Computed values

KCaI3 in Cmcm / HSE06 hybrid DFT / theoretical band gap: 4.71 eV
Ba$_{2}$Ti$_{11}$O$_{24}$ in P1 / DD-r²SCANH with spin-orbit coupling / theoretical band gap: 4.85 eV
Ba$_{2}$MoO$_{5}$ in Pnma / HSE06 hybrid DFT / theoretical band gap: 3.48 eV
Sn$_{7}$WO$_{16}$ in C2 / r²SCANh / theoretical band gap: 0.15 eV
monoclinic W$_{18}$O$_{49}$ / HSE06 hybrid DFT / theoretical band gap: 0.00 eV
K7Au3O2 in I4/mmm / G0W0 with spin-orbit coupling / theoretical band gap: 1.81 eV
Hf$_{7}$TaO$_{16}$ in P1 / r²SCAN0 / theoretical band gap: 2.63 eV
alpha-SnSe in Pnma / DD-r²SCANH with spin-orbit coupling / theoretical band gap: 1.11 eV; vs experiment: band gap = 0.9 eV (orthorhombic GeS type)
PbW$_{2}$O$_{8}$ in P2/c / HSE06 hybrid DFT / theoretical band gap: 2.99 eV
CuCd$_{2}$AlSe$_{4}$ in I-4 / an optimally tuned hybrid with spin-orbit coupling / theoretical band gap: 2.15 eV
TiTaN in P3m1 / r2SCAN meta-GGA / theoretical band gap: 0.00 eV
chalcopyrite-type BeSiP$_{2}$ / r2SCAN meta-GGA / theoretical band gap: 1.46 eV
TlNbO4 in P2/c / G0W0 with spin-orbit coupling / theoretical band gap: 3.55 eV
Sr$_{4}$TiN$_{4}$ in P-1 / G0W0 with spin-orbit coupling / theoretical band gap: 1.98 eV
Sc$_{3}$InS$_{6}$ in C2/c / G0W0 with spin-orbit coupling / theoretical band gap: 2.65 eV
SbTe$_{2}$ in P-3m1 / r²SCAN+rVV10 / theoretical band gap: 0.00 eV